Simulation summary

At the DFT (r2SCAN) level, monoclinic ordered NbMoSe0.5S2.5 (Pm, monoclinic) shows a near-Fermi-level density of states (DOS, window half-width ≈ 0.4 eV) of 0.358 states/eV per atom and an alloy formation enthalpy from the P21/m parent compounds NbMoSe3 and NbMoS3 of 7.242 meV atom⁻¹.
At the PET-MAD-S 1.6 (machine-learned potential) level, monoclinic ordered Hf0.5Zr0.5SiC2 (Cm, monoclinic) shows a G_Hill of 60.15 GPa, an E_Hill of 162.0 GPa, a Γ-point frequency of the computational cell's topmost phonon branch of 896.2 cm-1, an alloy formation enthalpy from the Cm parent compounds HfSiC2 and ZrSiC2 of -0.715 meV atom⁻¹, a Poisson's ratio (Hill) of 0.346 and a polycrystalline longitudinal sound velocity of 6.462 km/s.
At the DFT (PBEsol) level, a cubic Ca2OsH6(111) slab (Fm-3m, cubic) (12.4 Å thin film) shows an EA of 1.20 eV.
At the PBE+D3(BJ) level, Sn2GeS2Se4 (Cm) shows a computed bandgap energy of 0.21 eV.
According to DFT (PBE), monoclinic Pb3CdZnSe5 (Cm, monoclinic) has a V/N of 27.4 Å3/atom.
According to DFT (PBE), TiNb3Al2C2 (P3m1) has a near-Fermi-level density of states (DOS, window half-width ≈ 0.4 eV) of 0.359 states/eV per atom.
At the PBE+D3(BJ) level, a neutral O vacancy (site 1 of 3) in Cd5ZnO6 (P-3m1) (36-atom cell, from the pure elements) (remark: doubtful: it includes the strain energy of another functional's geometry) shows a defect formation energy of 2.91 eV.
According to DFT (PBEsol), a Zn-on-Cd substitution (4-fold site) in rhombohedral CdSc2O4 (R3m, rhombohedral) (1-in-4 replacement) has a substitution energy of -0.71 eV.
At the DFT (PBEsol) level, tetragonal ordered Sr3Sn0.5Ge0.5O (P4/mmm, tetragonal) shows a formation energy per atom of -1.52 eV per atom.
At the r2SCAN+rVV10 level, a 2D slab of monoclinic Bi3SbTe6 (Pm, monoclinic) (2 ML) (remark: doubtful) shows an ionization potential of 5.06 eV.
According to DFT (PBE), a (11-20) slab of WC (thickness ≈ 9 Å, As substituted for the outermost C) has an average nearest-neighbour interatomic distance of 2.133 Å, a thickness d from the bottommost to the topmost atom of 9.077 Å and a nearest-neighbour separation between a substitutional atom and the host film of 2.591 Å.
At the DFT (PBEsol) level, MgDy (Pm-3m) shows a V/N of 26.8 Å3/atom. As measured, MgDy (Pm-3m) has a volume of 27.13 Å³/atom (diffraction).